DFT results

HSE06@PBE predicts that Ge3 O8 Si1 [C2/m, no. 12] (-0.8% uniaxial strain along [001]) has a computed Eg^dir of 4.316 eV.
DFT-PBE gives a freestanding sheet of Br6 Sn1 Zn1 (remark: doubtful) a hole effective mass mh* harmonically averaged over directions of 3.190 mₑ.
DFT (LDA) predicts that Ca1 Cd1 S1 Se1 [Pmm2, no. 25] has a computed Eg^dir of 1.707 eV.
PET-OMat-S (machine-learned potential) predicts that Al1 B2 [P6/mmm, no. 191] (remark: without LO-TO splitting) has a top zone-centre optical mode of 961 cm-1. When it is measured, the highest zone-centre phonon is 980 cm⁻¹ (hexagonal Al1 B2-type, Raman scattering).
RPBE gives hcp V a volume per atom of 14.2 A^3/atom. As measured, V (Im-3m) has a volume of 13.72 Å³/atom (diffraction).
DFT-PBE predicts that Si4 Ti3 Zr1 [Cmc2_1, no. 36] (+3% biaxial strain in the (100) plane, other dimensions held) has a DOS near EF (about ±0.4 eV) of 0.458 states/eV per atom, a total energy per atom referenced to zero strain of 27.12 meV/atom and an average of the two in-plane principal stresses (tension taken as positive) of 8.585 GPa.
DFT-PBEsol gives C3 Mo2 N1 Zr2 [R-3m, no. 166] a volume per atom of 11.3 A^3/atom.
DFT-PBEsol predicts that La1 O6 Ti2 Y1 [P4/mmm, no. 123] has a DOS near EF (about ±0.2 eV) of 0.387 states/eV per atom.
DFT-PBE predicts that Ag2 In1 Mg1 [Fm-3m, no. 225] has a volume per atom of 19.3 A^3/atom.
MACE-MPA-0 (machine-learned potential) gives Hf1 O8 Ti2 Zr1 [P-4m2, no. 115] an E_f of -3.27 eV/atom.
WC predicts that Cu6 Pt1 [R-3m, no. 166] (-3% biaxial strain in the (0001) plane, other dimensions held) has a computed band gap of 0.00 eV.
DFT (LDA) gives N2 Si1 Zn1 [P3m1, no. 156] a hole effective mass mh* harmonically averaged over directions of 0.792 mₑ, a Hill shear modulus of 100.9 GPa, a Hill Young's modulus EH of 258.1 GPa, a stiffness matrix element C11 of 335.2 GPa and a stiffness matrix element C12 of 128.8 GPa.
DFT-r2SCAN gives Ba3HfTi2O9 [Pmm2] (+0.8% biaxial strain in the (001) plane) a total energy per atom referenced to zero strain of 1.647 meV/atom and an average of the two in-plane principal stresses (tension taken as positive) of 2.681 GPa.
DFT-PBEsol gives C2 Nb1 Ta1 [P-6, no. 174] (-1.6% biaxial strain in the (0001) plane) a DOS near EF (about ±0.4 eV) of 0.511 states/eV per atom, a total energy per atom referenced to zero strain of 7.722 meV/atom and an average of the two in-plane principal stresses (tension taken as positive) of -7.002 GPa.
DFT-PBEsol gives Cu2HgCl4 [I-42m] a compression modulus of 19 GPa.
DFT-PBEsol predicts that Hf2 N3 V1 [P2/m, no. 10] has a net magnetic moment μ of 0.22 μ_B/atom.
SevenNet-0 (machine-learned potential) gives In2 O7 Os2 [Fd-3m, no. 227] a compression modulus of 178 GPa.
PBE+U gives F6 Hg1 Li1 Mn1 [C2/c, no. 15] a net magnetic moment μ of 0.44 μ_B/atom.
DFT (LDA) gives As2 Mo1 V1 [P3m1, no. 156] a volume per atom of 15.0 A^3/atom.
DFT-PBEsol predicts that Ba1 S3 Ti1 [P3m1, no. 156] has a ρ of 4.074 g cm⁻³, a mean NN distance of 2.562 Å, a length of lattice vector a of 4.309 Å, a c-axis lattice parameter of 7.131 Å and an average nearest-neighbor distance at the 7-coordinate Ti site of 2.582 Å.
DFT-PBEsol gives BaPbZrNbO6 [P4mm] (at 5 GPa) a DOS near EF (about ±0.2 eV) of 0.250 states/eV per atom.
DFT-PBE predicts that Cr1 Si3 V3 [C2/m, no. 12] has a computed Eg sampled on the k-grid (possibly larger than the full-zone gap, set to 0 when less than 0.1 eV) of 0.00 eV.
rSCAN predicts that Hg1 I1 [F-43m, no. 216] (remark: doubtful: it includes the strain energy of another functional's geometry) has an E_f of -0.06 eV/atom. Experiment gives Hg2I2 (I4/mmm) a formation enthalpy of -28.91 kcal/mol (298 K).
DFT-PBEsol gives Bi1 Cl6 K2 Rb1 [Fm-3m, no. 225] (at 1.5 GPa) a CBM effective mass of 0.59 mₑ.
PBE+D3(BJ) predicts that Al2 Mg1 O6 Si1 [P-3m1, no. 164] (+1.5% biaxial strain in the (0001) plane) has a volume per atom of 10.3 A^3/atom.
PBEsol+U gives rutile MnF2 [P4_2/mnm, no. 136] a volume per atom of 13.2 A^3/atom. In experiments on MnF2 (P42/mnm), the volume is 13.11 Å³/atom (diffraction).
DFT-PBE gives Ga4 Li2 Pt1 Rh1 [R-3m, no. 166] (-1% biaxial strain in the (0001) plane) a relative change in the (0001) interplanar spacing of 0.720 %.
DFT-PBE gives Ni1 Ti1 [P4/mmm, no. 123] a computed band gap of 0.00 eV. In experiments on Ni1 Ti1 (austenite, Pm-3m), the band gap is 0 eV (metallic, no gap).
LDA (VWN) predicts that rutile WO2 [P4_2/mnm, no. 136] has a DOS near EF (about ±0.2 eV) of 0.316 states/eV per atom.
DFT-PBEsol gives In1 N7 Sc3 Y3 [R3m, no. 160] (-0.75% biaxial strain in the (0001) plane) a length of lattice vector a of 3.288 Å, a c-axis lattice parameter of 56.34 Å, a ρ of 5.804 g cm⁻³, a mean NN distance of 2.314 Å, a shortest In–X distance (X in the first shell) of 2.325 Å and a longest In–neighbour distance in the first coordination sphere of 2.327 Å.
HSE06@PBE predicts that N8 Pb1 Si5 [R-3m, no. 166] (+1.5% biaxial strain in the (0001) plane) has a computed band gap of 2.15 eV.
PET-MAD-S 1.6+D3(BJ) (machine-learned potential) gives Bi1 Ca3 O7 Ta1 [I4mm, no. 107] (at 1 GPa) a volume per atom of 15.5 A^3/atom.